First-principles data

crystal  symmetry  functional  volume per atom [Å³ per atom]  expt.
KLiPbF$_4$  P2$_1$/m  DFT (r2SCAN)  16.1  -
Ni9InSi2  P4/mmm  DFT (r2SCAN)  11.1  -
V12RuGa3  Pmmm  DFT (r2SCAN)  13.4  -
Sr$_3$Ge$_2$As$_4$  P2$_1$/c  r2SCAN+rVV10  27.1  volume 27.21 Å³/atom (diffraction)
Sc$_3$Ni$_{20}$P$_6$  Fm$\bar{3}$m  DFT (r2SCAN)  11.6  -
Zr8C3Bi2N3  P-3m1  DFT (r2SCAN)  15.4  -
Y$_2$O$_2$Se  P6$_3$/mmc  DFT (r2SCAN)  17.4  -
Cs$_2$Ce$_2$TiS$_6$  C2/m  r2SCAN+rVV10  30.5  -
RbCuZrS$_3$  Cmcm  DFT (r2SCAN)  22.7  -
Ce2N2S  P-3m1  DFT (r2SCAN)  17.8  -
Cs$_3$Rb$_2$UO$_6$  C2/m  DFT (r2SCAN)  22.4  -
Y$_6$SnP$_3$S$_2$  C2/m  DFT (r2SCAN)  23.6  -
Cs4KCd3F12  Im-3m  DFT (r2SCAN)  18.9  -
HgBeTe2  Pmc21  r2SCAN+rVV10  27.9  -
YbRe2  P63/mmc  DFT (r2SCAN)  18.0  -
SmPd2Al3  P6/mmm  DFT (r2SCAN)  17.8  volume 17.76 Å³/atom (diffraction)
K$_4$RuO$_4$  I4/m  DFT (r2SCAN)  18.1  -
HfFePtAl  F-43m  DFT (r2SCAN)  15.3  -
Y2Ir3Sn5  Cmc21  DFT (r2SCAN)  21.1  -
Ca3Sn2S7  Ima2  r2SCAN+rVV10  26.3  -
Y3CoPt  P21/c  DFT (r2SCAN)  23.4  -
Na$_2$PbNpF$_8$  Pmmm  DFT (r2SCAN)  14.8  -
Ba$_2$V$_2$Te$_2$O$_{11}$  P2$_1$/m  DFT (r2SCAN)  16.3  volume 16.18 Å³/atom (293 K, diffraction)
CaMnSnO$_4$  Imma  r2SCAN+U  13.7  -
CuMg$_7$O$_8$  P4/mmm  DFT (r2SCAN)  9.3  -
BaAc2H8  Immm  DFT (r2SCAN)  14.3  -
Cm2O2Se  P-3m1  DFT (r2SCAN)  18.8  -
Sc$_3$MgPd$_4$  R$\bar{3}$m  DFT (r2SCAN)  17.4  -
Cs$_2$Ag$_2$GeS$_4$  Fddd  r2SCAN+rVV10  28.5  -
C$_8$H$_{14}$MgN$_4$O$_8$  P2$_1$/c  r2SCAN+rVV10  8.8  -
Ba$_5$Al  P4/mmm  DFT (r2SCAN)  56.4  -
Cs2Pu(PO4)2  P-3m1  DFT (r2SCAN)  20.3  -